{"compound": "TiWCo₆", "space_group": "Fm3̄m, cubic", "method": "vdW-DF2", "polycrystalline Poisson's ratio ν (Hill average)": 0.262, "longitudinal acoustic velocity (polycrystalline average) [km/s]": 6.106, "shear sound speed (polycrystalline) [km/s]": 3.467, "θD^el [K]": 498.5}
{"compound": "Zr₂MnCu", "space_group": "Immm, orthorhombic", "method": "MACE-MPA-0 (machine-learned potential)", "E_f [eV/atom]": -0.1}
{"compound": "Hg₂Cd₃Se₄Te", "space_group": "Imm2, orthorhombic", "system": "(100) biaxial strain, ε = -1%", "method": "HSE06 hybrid DFT", "calculated smallest direct gap [eV]": 0.559}
{"compound": "C6H8B2O4", "space_group": "P-1", "system": "+2.4% biaxial strain in the (010) plane, other dimensions held", "method": "DFT-LDA", "remark": "doubtful", "hole effective mass (harmonic mean over directions) [m0]": 1.851}
{"compound": "NaCa₂Fe₂N₃", "space_group": "Cc, monoclinic", "method": "DFT (PBEsol)", "volume per atom [A^3/atom]": 14}
{"compound": "Pt₅Zn₃", "space_group": "Cmmm, orthorhombic", "method": "vdW-DF2", "E_f [eV/atom]": -0.5}
{"compound": "delafossite LaCuO₂", "space_group": "R3̄m, rhombohedral", "system": "(112̄0) biaxial strain, ε = -1.5%", "method": "PET-MAD-S 1.6+D3(BJ) (machine-learned potential)", "volume per atom [A^3/atom]": 17, "measured": "unstrained LaCuO2 (R-3m): volume = 18.10 Å³/atom (diffraction)"}
{"compound": "Be₃Zn₃S₄Te₂", "space_group": "P3m1, trigonal", "system": "(0001) biaxial strain, ε = -0.75%", "method": "WC", "calculated Eg [eV]": 1.3}
{"compound": "K₃AlP₂", "space_group": "C2/c, monoclinic", "method": "MACE-MPA-0+D3(BJ) (machine-learned potential)", "remark": "doubtful: it relaxed to a cell whose proportions differ from the given one's by over 8%; without LO-TO splitting", "maximum zone-center phonon frequency (no LO-TO splitting) [1/cm]": 639}
{"compound": "BaAu₂As₂", "space_group": "P2₁/m, monoclinic", "method": "PET-OMat-S (machine-learned potential)", "volume per atom [A^3/atom]": 24}
{"compound": "CaAgZnSi2", "space_group": "I-4m2", "method": "HISS", "remark": "without LO-TO splitting", "maximum zone-center phonon frequency (no LO-TO splitting) [1/cm]": 474}
{"compound": "Sr₃Cr₂O₈", "space_group": "R3̄m, rhombohedral", "system": "+1.5% [0001] uniaxial strain", "method": "r2SCAN meta-GGA", "mean lateral strain ε_lat [%]": -0.529}